Computed values

We ran LDA on molybdenum phosphide (MoP) [P-6m2, No. 187] (-2% uniaxial strain along [11-20]) and found that its density of states N(E) averaged over approximately E_F ± 0.2 eV is 0.365 states/eV per atom, its mean carrier speed at the Fermi energy is 6.540 10⁵ m/s, its energy difference ΔE with respect to the unstrained lattice is 5.447 meV atom⁻¹ and its uniaxial normal stress (compression negative) is -6.332 GPa.

We ran RPBE on AgCuSn2 [Pnnm, No. 58] and found that its formation energy from the elements is 0.05 eV/atom.

When WAl12 [Im-3, No. 204] is calculated with MACE-MPA-0 (machine-learned potential), the formation energy from the elements is -0.08 eV/atom.

When Mn6Co2CN [P4/mmm] is calculated with PBE, the average volume per atom is 11.2 A^3/atom.

We ran PBE on cubic CsO4Cl [F-43m] (+2.4% biaxial strain in the (001) plane) and found that its calculated E_g is 5.25 eV.

We ran PBEsol on Hf3NbO8 [Amm2, No. 38] (-1% uniaxial strain along [010]) (remark: doubtful: the average over energy may be far from the value at the Fermi level itself, and can even change the other way) and found that its density of states N(E) averaged over approximately E_F ± 0.4 eV is 0.308 states/eV per atom.

We ran rev-vdW-DF2 on PbSnO2 [Pma2, No. 28] (-1% biaxial strain in the (001) plane) and found that its average volume per atom is 18.5 A^3/atom.

When SrZnPF [P4/nmm, No. 129] is calculated with PBEsol, the electron effective mass is 0.25 m0.

We ran PET-MAD-S 1.6 (machine-learned potential) on ordered Hf0.25Zr0.75N [P4/mmm, No. 123] (-1.2% biaxial strain in the (001) plane) and found that its energy difference ΔE with respect to the unstrained lattice is 6.097 meV atom⁻¹ and its average in-plane stress (tensile positive) is -6.981 GPa.

When hafnium silicate (HfSiO4) [Fmmm, No. 69] is calculated with r2SCAN, the calculated E_g is 4.79 eV. As measured, HfSiO4 (amorphous) has a band gap of 6.0 eV.

We ran PBE on BaSrCuO3 [C2/m, No. 12] (C2/m order with 56% unlike pairs) and found that its length of lattice vector a is 13.63 Å, its b-axis lattice constant is 3.697 Å, its unit-cell parameter c is 8.156 Å, its crystallographic density D_x is 5.703 g/cc, its mean nearest-neighbor separation is 2.199 Å and its interaxial angle β in the conventional cell is 107.5 degrees.

When AgInSn [Cm, No. 8] (+2% biaxial strain in the (010) plane) is calculated with r2SCAN, the density of states N(E) averaged over approximately E_F ± 0.2 eV is 0.427 states/eV per atom.

We ran PBE+D3(BJ) on ordered W0.5Mo0.5SeTe [P3m1, No. 156] (-0.8% uniaxial strain along [1-100]) and found that its mean lateral strain ε_lat is 0.142 %.

We ran MACE-MPA-0 (machine-learned potential) on NiCu2Al3 [P-3m1, No. 164] (remark: without LO-TO splitting) and found that its ω_max(Γ) is 312 cm^-1.

When L12 AuCu3 [Pm-3m] is calculated with PET-OMAD-S (machine-learned potential), the average volume per atom is 12.8 A^3/atom. Experimentally, it has a volume of 13.08 Å³/atom (diffraction).

We ran LDA on rock-salt GeC [Fm-3m] and found that its crystallographic density D_x is 7.019 g/cc, its mean nearest-neighbor separation is 2.155 Å, its length of lattice vector a is 4.311 Å and its minimum distance from Ge to any other atom is 2.155 Å.

When Fe3Ge2 [P-6m2, No. 187] is calculated with LDA, the average volume per atom is 12.6 A^3/atom.

We ran LDA on germanium (Ge) and found that its average volume per atom is 22.8 A^3/atom. In experiments on Ge (Fd-3m), the volume is 22.63 Å³/atom (diffraction).

When pyrochlore bismuth stannate (+4.5% biaxial strain in the (001) plane) is calculated with PBEsol, the calculated minimum vertical band gap is 2.325 eV.

When SnSi3 [Cmcm] is calculated with PET-OMat-S (machine-learned potential), the bulk modulus B is 69 GPa.

We ran PET-OMAD-S (machine-learned potential) on ordered Ba0.5Sr0.5TiO3 [Fm-3m, No. 225] (+4.5% shear strain between [110] and [001]) and found that its energy difference ΔE with respect to the unstrained lattice is 9.121 meV atom⁻¹ and its tangential stress is 5.330 GPa.

When Ga3O4 [Fd-3m, No. 227] (+0.8% uniaxial strain along [001]) is calculated with PBE, the density of states N(E) averaged over approximately E_F ± 0.4 eV is 0.205 states/eV per atom, the energy difference ΔE with respect to the unstrained lattice is 0.268 meV atom⁻¹ and the uniaxial normal stress (compression negative) is 0.933 GPa.

We ran PBE on HfSi3C4 [P3m1, No. 156] and found that its crystallographic density D_x is 5.459 g/cc, its mean nearest-neighbor separation is 1.932 Å, its length of lattice vector a is 3.193 Å, its unit-cell parameter c is 10.71 Å and its average Hf-site bond length (4 nearest neighbors) is 2.119 Å.

When PtReS4 [P2/m, No. 10] is calculated with LDA (VWN), the density of states N(E) averaged over approximately E_F ± 0.2 eV is 0.552 states/eV per atom.